DFT results

* MgGa2SiN4 in Pmm2, on the lattice of MgGa2GeN4: DFT (PBEsol) computed E_gap 1.25 eV
* InSiTe2S in C2: DFT-LDA (remark: doubtful: it includes the strain energy of another functional's geometry) mixing energy relative to InSiTe3 and InSiS3 in the P-31m structure 14.96 meV/atom
* In in I4/mmm: HSE06 hybrid DFT mean density of states in a window of roughly ±0.4 eV centred on EF 0.454 states/eV per atom, max. Γ phonon freq. (computed cell) 111.8 cm⁻¹
* magnesium mercury oxide (MgHg2O3) in P3m1: PET-OMAD-S (machine-learned potential) min. optical phonon freq. at Γ (imag. as negative) -33.93 cm⁻¹
* rubidium aluminum hydride (Rb2AlH5) in P4/mmm: SCAN electron effective mass m* 0.51 m₀
* Sr2CaPbTe4 in P2/m, +1.5% uniaxial strain along [001]: r2SCAN meta-GGA longest Pb bond length in the first coordination shell 3.295 Å, average transverse strain -0.427 %
* intermetallic CdRh2In in Fm-3m: HSE06 hybrid DFT average volume per atom 16.2 Å3/atom
* manganese mercury sulfide (Mn5Hg3S8) in P3m1: TPSS (remark: not the ground state) total magnetic moment per atom 1.56 μB/atom
* intermetallic Ba4MgIn in P4/mmm: DFT (PBEsol) (remark: doubtful) mean density of states in a window of roughly ±0.2 eV centred on EF 0.856 states/eV per atom
* lutetium aluminum chloride (LuAlCl6) in C2: DD-r2SCANH+SOC computed lowest direct band-gap energy E_dir 8.183 eV
* Ba2Ir2CuRhB4 in C222: r2SCAN meta-GGA min. optical phonon freq. at Γ (imag. as negative) 74.88 cm⁻¹
* r-BN in R3m, -2% uniaxial strain along [11-20]: r2SCAN+rVV10 computed E_gap 4.55 eV [expt.: unstrained BN (3-layer polytype, R3m): optical gap 5.95 eV (8 K, micro-photoluminescence)]